Computed values

beta-FeB (Pnma), +2.25% uniaxial strain along [010], other dimensions held by PBE → magnetic moment 0.59 μB/atom; vs experiment: unstrained FeB (FeB type, Pnma): saturation moment per atom = 0.56 μB (bulk magnetic measurements)
K<sub>2</sub>LiOs<sub>2</sub>O<sub>6</sub> (R-3), -2.4% uniaxial strain along [0001] by PBE → magnetic moment 0.09 μB/atom
FeCoNi<sub>2</sub> (Cm) by LDA → magnetic moment 1.29 μB/atom
MnTe (R-3m) by PBE0 → magnetic moment 0.00 μB/atom
TbNiSb (F-43m) by PBEsol → magnetic moment 2.00 μB/atom
Eu<sub>2</sub>Hg<sub>6</sub>Zn<sub>3</sub> (R-3c) by PBE+U → magnetic moment 1.32 μB/atom
CuMn<sub>2</sub>SbSe<sub>4</sub> (Cm) by mBJ → magnetic moment 0.00 μB/atom
MnPt<sub>4</sub>Ni<sub>3</sub> (P4mm) by PBE → magnetic moment 0.83 μB/atom
BaSrLaRuO<sub>6</sub> (R3), -1.5% biaxial strain in the (0001) plane by HSE06@PBE → magnetic moment 0.30 μB/atom
L21 Co<sub>2</sub>FeAl, +1.5% uniaxial strain along [001] by PBE → magnetic moment 1.25 μB/atom; vs experiment: unstrained Co2FeAl (L2_1, Fm-3m): saturation moment per atom = 1.32 μB (4 K)
Ba<sub>3</sub>Rh<sub>2</sub>MnO<sub>9</sub> (P6<sub>3</sub>/mmc) by r2SCAN → magnetic moment 0.00 μB/atom
Ni<sub>6</sub>SnO<sub>8</sub> (Cc) by r2SCAN → magnetic moment 0.00 μB/atom
Gd<sub>2</sub>CuO<sub>4</sub> (I4/mmm), -3% biaxial strain in the (001) plane by PBE → magnetic moment 1.99 μB/atom
Mn4P (Pm-3m) by PBE (remark: not the ground state) → magnetic moment 2.59 μB/atom
FeCoMnNi (Pmmm) by LDA (VWN) → magnetic moment 0.00 μB/atom; vs experiment: FeCoMnNi (fcc, Fm-3m): saturation moment per atom = 0.19 μB (as-cast, not at 0 K)
LiVSe<sub>2</sub> (R-3m) by optB86b-vdW → magnetic moment 0.50 μB/atom
TiNiCuAl (P4mm), +2.4% biaxial strain in the (001) plane, other dimensions held by PBE (remark: doubtful) → magnetic moment 0.13 μB/atom
Sr<sub>3</sub>Co<sub>8</sub>Al (P6<sub>3</sub>/mmc) by PBE → magnetic moment 0.86 μB/atom
Cr<sub>3</sub>Ni<sub>2</sub>Ge (I-42d) by PBE → magnetic moment 0.00 μB/atom
MnFeCo<sub>3</sub>Ni<sub>3</sub> (P-4m2) by PBEsol → magnetic moment 1.46 μB/atom
L10 FePt (P4/mmm) by WC → magnetic moment 1.62 μB/atom; vs experiment: net moment = 1.7 μB/atom
HfMoS<sub>4</sub>, nanosheet by HSE06 (remark: doubtful) → magnetic moment 0.28 μB/atom
Ru4AlGaO8 (F-43m) by PBEsol → magnetic moment 0.15 μB/atom
AgMnO<sub>2</sub> (P6<sub>3</sub>/mmc) by LDA+U → magnetic moment 1.00 μB/atom
FeCoPd2 (Fm-3m), on the lattice of FeCoMn2 by PBE → magnetic moment 1.27 μB/atom
Fe<sub>2</sub>CoPt (Pmmm) by PBEsol → magnetic moment 1.82 μB/atom
MgFe<sub>2</sub>O<sub>4</sub> (I4<sub>1</sub>/amd), +2.4% biaxial strain in the (100) plane by r2SCAN → magnetic moment 0.00 μB/atom; vs experiment: unstrained MgFe2O4 (spinel, Fd-3m): saturation moment per atom = 0.157 μB (extrapolated to 0 K)
Fe2PCl (P4mm), +2% uniaxial strain along [110], other dimensions held by r2SCAN+rVV10 → magnetic moment 1.33 μB/atom
ZnMnTe2 (Pmmm), +0.75% biaxial strain in the (010) plane by LDA → magnetic moment 0.00 μB/atom
CoRu (Pm-3m) by RPBE → magnetic moment 1.00 μB/atom
Fe<sub>4</sub>Co<sub>3</sub>Pd (Cmmm) by LDA → magnetic moment 2.10 μB/atom
α-BiFeO<sub>3</sub>, at 4.5 GPa by r2SCAN → magnetic moment 0.00 μB/atom; vs experiment: BiFeO3 (perovskite): saturation moment per atom = 0.01 μB (in a saturating field, 5 K, weak ferromagnetism of canted antiferromagnet, epitaxial film, SQUID magnetometry)